First-principles data

vdW-DF2 gives the (100) surface of cuprostibite (dicopper antimonide) (5.9 Å thin film) a N(E) within ~0.2 eV of EF of 0.576 states/eV per atom.
PET-OMAD-S (machine-learned potential) predicts that Al_Cu (q = 0) in CuSb₂AlTe₅ (P3m1) (36-atom cell, μi = μi(pure element)) (remark: doubtful: it includes the strain energy of another functional's geometry) has a formation energy of -0.7 eV.
DFT (PBEsol) gives the (0001) surface of hcp gold (P6₃/mmc) (9.6 Å thin film) a vacuum work function of 5.4 eV. Experimentally, Au (Fm-3m) has a work function of 5.28 eV (contact potential difference).
r2SCAN meta-GGA gives a 2D sheet of ordered In₀.₅Ga₀.₅Te₀.₂₅Se₀.₇₅ a mixing enthalpy ΔH_mix with respect to InGaSe₂ and InGaTe₂ in the same 2D structure of -3.729 meV atom⁻¹.
DFT (PBEsol) predicts that a neutral O interstitial in CdO (P42/mnm) (32-atom cell, O-rich) has a formation energy of 1.0 eV.
r2SCAN meta-GGA gives δ-MgB₂H₈ an a of 5.767 angstrom, a c-axis lattice parameter of 5.595 angstrom, a density ρ of 0.964 g/cm³, an average nearest-neighbor distance of 1.288 angstrom and a mean nearest-neighbour (NN) distance of magnesium for a coordination number of 12 of 2.218 angstrom. Measurements on MgB2H8 (P42nm) find a = 5.44, c = 6.15 Å (synchrotron powder X-ray diffraction) and a density of 0.987 g/cm³ (δ).
optB88-vdW predicts that CrTiHfN3 (Imm2) (remark: doubtful: it includes the strain energy of another functional's geometry) has a ΔEf of -1.7 eV/atom.
PET-OMAD-S (machine-learned potential) gives NaGeSiN3 (Cm) a volume per atom of 11 Å³ per atom.
PBE+D3(BJ) gives the (110) surface of Heusler LuCu2In (Fm-3m) (9.3 Å film) (remark: doubtful: it includes the strain energy of another functional's geometry) a surface energy σ of 1.7 J m-2.
DFT (PBE) gives ordered Ga₀.₅Al₀.₅As (P3m1) a computed smallest valence-to-conduction band gap at the same k-point of 0.733 eV.
DFT-LDA predicts that ordered PbSe₀.₅S₀.₅ (P4/mmm) has a computed energy band gap of 0.0 eV. Experimentally, PbSe0.5S0.5 (alloy, Fm-3m) has a band gap of 0.33 eV (300 K).
DFT (PBEsol) predicts that ordered Si₀.₅Ge₀.₅C (P-4m2) has a density ρ of 4.668 g/cm³, an average nearest-neighbor distance of 1.915 angstrom, a mean nearest-neighbour (NN) distance of silicon for a coordination number of 4 of 1.898 angstrom and a mean nearest-neighbour (NN) distance of germanium for a coordination number of 4 of 1.966 angstrom.
DFT-LDA gives the (110) surface of SnPbS2 (P4/mmm) (8.8 Å film) a conduction band minimum below the vacuum level of 3.8 eV.
DFT-LDA predicts that the (100) surface of MgAl₂ (Cmcm) (6.2 Å thin film) has a vacuum work function of 3.9 eV.
DFT (PBEsol) gives Hf₃Sn₃N₈ (R-3m) an a of 6.395 angstrom, a c-axis lattice parameter of 15.57 angstrom, a density ρ of 9.066 g/cm³, an average nearest-neighbor distance of 2.114 angstrom and a mean nearest-neighbour (NN) distance of hafnium for a coordination number of 6 of 2.175 angstrom.
PET-OMAD-S+D3(BJ) (machine-learned potential) predicts that V_Te (q = 0) in ordered ZnS₀.₆Te₀.₄ (C2) (40-atom cell, μi = μi(pure element)) has a formation energy of 3.0 eV.
DFT (PBEsol) predicts that the (11-20) surface of ordered Mg₀.₂Cd₀.₂Zn₀.₆S (R3m) (3.9 Å thin film) has a surface energy σ of 0.4 J m-2.
DFT (PBEsol) predicts that the (001) surface of marcasite FeTe2 (Pnnm) (9.7 Å film) (remark: doubtful) has a vacuum work function of 4.8 eV.
DFT (PBEsol) predicts that the (110) surface of TiNbC₂ (P4/mmm) (11.0 Å thin film) has a computed energy band gap of 0.0 eV.
MEAM (force field) predicts that the (110) surface of fcc palladium (12.5 Å thin film) has a surface energy σ of 1.7 J m-2. As measured, Pd (fcc, Fm-3m) has a mean surface energy of 2.1 J/m².
DFT (PBEsol) predicts that S_N (next to 1 In, 4 Sc and 1 Y) in YSc₂InN₄ (I4/mmm) (substituted fraction x = 1/16) has an a of 4.674 angstrom, a c-axis lattice parameter of 9.344 angstrom, an average of the 6 shortest interatomic distances from the doping site of 2.491 angstrom and a relative change in volume per atom of 2.871 %.
SevenNet-0 (machine-learned potential) gives ordered In₀.₅Ga₀.₅AlO₃ (P1) a volume per atom of 11 Å³ per atom.
SevenNet-0 (machine-learned potential) gives ZnCdTe2 (Pm) an E_mix (ref. ZnTe and CdTe, both R3m) of 7.587 meV atom⁻¹.
PET-OMat-S+D3(BJ) (machine-learned potential) predicts that Bi4SSe5 (C2/m) has a volume per atom of 28 Å³ per atom.
AM05 predicts that a neutral Ba vacancy in rock-salt BaTe (Fm-3m) (32-atom cell) (remark: doubtful) has a total spin magnetic moment of the cell of 0.220 Bohr magnetons and a maximum site-projected spin moment of 0.018 Bohr magnetons.
revPBE gives beta-YDS (remark: doubtful: it includes the strain energy of another functional's geometry) a ΔEf of -3.0 eV/atom.
HSE06@PBE predicts that a 2D sheet of Bi₂S₃ (bismuth trisulfide) has an ionization energy of 6.4 eV.
HSE06@PBE predicts that the (0001) surface of rhombohedral lanthanum oxyfluoride (R-3m) (20.1 Å thin film) has a conduction band minimum below the vacuum level of 0.8 eV.
PET-MAD-S 1.6 (machine-learned potential) predicts that V_Nb (q = 0) in NbWS₂Se₂ (P-6m2) (24-atom cell, μi = μi(pure element)) (remark: doubtful: it includes the strain energy of another functional's geometry) has a formation energy of 4.5 eV.
MACE-MPA-0 (machine-learned potential) predicts that the (110) surface of TiVGe₄ (F222) (4.2 Å thin film) has a surface energy σ of 1.0 J m-2.
PBEsol+D3(BJ) predicts that the (110) surface of AlSb (F-43m) (13.2 Å film) has a conduction band minimum below the vacuum level of 4.2 eV. As measured, the (110) surface of AlSb (F-43m) has an electron affinity of 3.65 eV (single crystal, (110) face, photoelectric threshold minus gap).
DFT (PBEsol) gives TaW₂N₃ (Amm2) (biaxially strained by -1.5% in the (100) plane, i.e. {0001} in hexagonal notation) an a of 2.900 angstrom, a unit-cell edge length b of 2.830 angstrom and a c-axis lattice parameter of 14.71 angstrom.